DFT results

Calculations on CoNiFe [Imm2] with EAM (force field) yield a shear modulus (Hill average) of 54.39 GPa, a Young's modulus (Hill average) of 146.1 GPa, a Poisson's ratio (Hill average) of 0.343, a longitudinal speed of sound in a polycrystal of 5.158 km/s, a transverse speed of sound in a polycrystal of 2.519 km/s and an elastic Debye temperature of 376.5 K. Measurements on CoNiFe (alloy, Fm-3m) find a shear modulus of 65 GPa (isotropic average from single-crystal sound velocities). Measurements on CoNiFe (Fm-3m) find a Young's modulus of 162 GPa (polycrystal) and a Poisson's ratio of 0.35 (polycrystal). Calculations on HfZrCSe [P-6m2] with PET-OMAD-S (machine-learned potential) yield a shear modulus (Hill average) of 106.1 GPa, a Young's modulus (Hill average) of 259.4 GPa, an elastic constant C11 of 267.8 GPa, an elastic constant C12 of 83.95 GPa, an elastic constant C13 of 99.97 GPa and an elastic constant C33 of 300.8 GPa. Calculations on ScPtAs [F-43m] with r2SCAN meta-GGA yield a shear modulus (Hill average) of 49.76 GPa, a Young's modulus (Hill average) of 132.3 GPa, an elastic constant C11 of 176.9 GPa, an elastic constant C12 of 105.9 GPa, an elastic constant C44 of 62.38 GPa and a Poisson's ratio (Hill average) of 0.330. Calculations on LiTlGeF<sub>6</sub> [P312] with PET-MAD-S 1.6 (machine-learned potential) yield a shear modulus (Hill average) of 13.67 GPa, a Young's modulus (Hill average) of 35.81 GPa, an elastic constant C11 of 49.87 GPa, an elastic constant C12 of 21.05 GPa, an elastic constant C13 of 20.57 GPa and an elastic constant C33 of 58.66 GPa. Calculations on Cd2ZnSeTe2 [I-4m2] with Stillinger-Weber (force field) yield a shear modulus (Hill average) of 22.57 GPa, a Young's modulus (Hill average) of 58.67 GPa, an elastic constant C11 of 82.40 GPa, an elastic constant C12 of 28.02 GPa, an elastic constant C13 of 36.22 GPa and an elastic constant C33 of 72.96 GPa. With DFT (PBEsol), we obtain for Ag2In2Se3S [C2] a shear modulus (Hill average) of 14.73 GPa, a Young's modulus (Hill average) of 40.44 GPa, a highest zone-centre vibration of the computed cell of 294.6 cm⁻¹, an energy of mixing from AgInSe2 and AgInS2 in the I-42d structure of 1.256 meV/atom, a Poisson's ratio (Hill average) of 0.373 and a longitudinal speed of sound in a polycrystal of 3.592 km/s. Calculations on CsBrI<sub>2</sub> [R-3m] with vdW-DF-cx yield a shear modulus (Hill average) of 5.24 GPa, a Young's modulus (Hill average) of 13.67 GPa, an elastic constant C11 of 24.69 GPa, an elastic constant C12 of 8.51 GPa and an elastic constant C13 of -1.72 GPa. With MACE-MPA-0 (machine-learned potential), we obtain for HgAlSeBr [Cm] (remark: doubtful) a shear modulus (Hill average) of 6.50 GPa, a Young's modulus (Hill average) of 17.28 GPa, a Poisson's ratio (Hill average) of 0.330, a longitudinal speed of sound in a polycrystal of 2.357 km/s, a transverse speed of sound in a polycrystal of 1.187 km/s and an elastic Debye temperature of 121.4 K. With MACE-MPA-0 (machine-learned potential), we obtain for NaScPb2O6 [R3] a shear modulus (Hill average) of 47.77 GPa, a Young's modulus (Hill average) of 122.8 GPa, an elastic constant C11 of 171.3 GPa, an elastic constant C12 of 77.81 GPa, an elastic constant C13 of 55.26 GPa and an elastic constant C33 of 144.1 GPa. Calculations on Ru4Hf3Si [Im-3m] with PET-OMAD-S (machine-learned potential) yield a shear modulus (Hill average) of 118.8 GPa, a Young's modulus (Hill average) of 300.8 GPa, a highest zone-centre vibration of the computed cell of 236.0 cm⁻¹, an energy of mixing from RuSi and RuHf in the Pm-3m structure of 9.377 meV/atom, a Poisson's ratio (Hill average) of 0.266 and a longitudinal speed of sound in a polycrystal of 5.345 km/s. Calculations on AlIn<sub>3</sub>P<sub>3</sub>As [Pm] with PET-OMAD-S (machine-learned potential) yield a shear modulus (Hill average) of 30.52 GPa, a Young's modulus (Hill average) of 79.24 GPa, a Poisson's ratio (Hill average) of 0.298, a Vickers hardness (empirical estimate) of 4.608 GPa, a longitudinal speed of sound in a polycrystal of 4.840 km/s and a transverse speed of sound in a polycrystal of 2.594 km/s. Calculations on In2GaAlSb4 [R3m] with SevenNet-l3i5 (machine-learned potential) yield a shear modulus (Hill average) of 14.63 GPa, a Young's modulus (Hill average) of 38.62 GPa, an elastic constant C11 of 59.70 GPa, an elastic constant C12 of 27.27 GPa, an elastic constant C13 of 22.86 GPa and an elastic constant C33 of 56.32 GPa. Calculations on RbNa<sub>2</sub>P [R-3m] with BEEF-vdW yield a shear modulus (Hill average) of 9.77 GPa, a Young's modulus (Hill average) of 23.71 GPa, an elastic constant C11 of 50.27 GPa, an elastic constant C12 of 11.69 GPa, an elastic constant C13 of 1.53 GPa and an elastic constant C33 of 16.28 GPa. Calculations on FeB-type LaSi [Pnma] with PET-OMAD-S (machine-learned potential) yield a shear modulus (Hill average) of 31.83 GPa, a Young's modulus (Hill average) of 82.29 GPa, a Poisson's ratio (Hill average) of 0.293, a longitudinal speed of sound in a polycrystal of 4.406 km/s, a transverse speed of sound in a polycrystal of 2.385 km/s and an elastic Debye temperature of 271.8 K. In experiments on LaSi (Pnma), the Debye temperature is 317 K (ceramic, calorimetric, heat capacity). With PET-OMAD-S (machine-learned potential), we obtain for LaRu2As2 [I4/mmm] a shear modulus (Hill average) of 58.98 GPa, a Young's modulus (Hill average) of 151.6 GPa, an elastic constant C11 of 225.8 GPa, an elastic constant C12 of 113.8 GPa, an elastic constant C13 of 73.22 GPa and an elastic constant C33 of 137.2 GPa. With DFT (PBEsol), we obtain for cadmium thiogallate (CdGa<sub>2</sub>S<sub>4</sub>) [P-42m] a shear modulus (Hill average) of 23.15 GPa, a Young's modulus (Hill average) of 59.84 GPa, an elastic constant C11 of 71.98 GPa, an elastic constant C12 of 52.25 GPa and an elastic constant C13 of 31.97 GPa.